First-principles data

Crystal & Symmetry & System & Functional & Remark & Formation energy [eV per atom] & experiment \\
\hline
beta-Si3N4 & P63/m & P63/m symmetry prior to optimization & r2SCAN & - & -1.28 & formation enthalpy = -828 kJ/mol, or -1.226 eV/atom (powder, 298.15 K, fluorine combustion calorimetry) \\
GeBiIn3Te7 & P3m1 & - & LDA & - & -0.21 & - \\
W2SnReS8 & P3m1 & - & LDA & doubtful: it includes the strain energy of another functional's geometry & -0.56 & - \\
KSr2AsI2 & P-6m2 & - & PBE+D2 & - & -1.59 & - \\
NaScBi2As2 & Pmm2 & - & PBEsol & - & -0.42 & - \\
SnSi2Ge3 & I-4m2 & - & LDA & - & 0.06 & - \\
NbMoN2 & P63/mmc & - & vdW-DF-cx & doubtful: it includes the strain energy of another functional's geometry & -1.19 & - \\
ordered Cd0.25Zn0.75O & Amm2 & - & TPSS & doubtful: it includes the strain energy of another functional's geometry & -1.27 & - \\
YCu3S3 & R-3 & - & PBEsol & - & -0.92 & - \\
ordered Na0.5Li0.5NbO3 & R3 & - & MACE-MPA-0+D3(BJ) (machine-learned potential) & - & -2.63 & - \\
Ba3Si2 & P43212 & - & r2SCAN & doubtful: it includes the strain energy of another functional's geometry & -0.46 & - \\
ordered Hf0.5Zr0.5Se2 & P-4m2 & - & PBEsol & - & -1.07 & - \\
L12 Ni3Al & - & - & MACE-MPA-0 (machine-learned potential) & - & -0.43 & formation enthalpy = -153.1 kJ/mol (cubic, 298 K) \\
HfMoCO & P3m1 & - & r2SCAN & doubtful: it includes the strain energy of another functional's geometry & -1.10 & - \\
Mo4GaSe4S4 & Cm & - & PBEsol & - & -0.72 & - \\
NaLuNi6O8 & P1 & - & PBE+U & - & -1.41 & - \\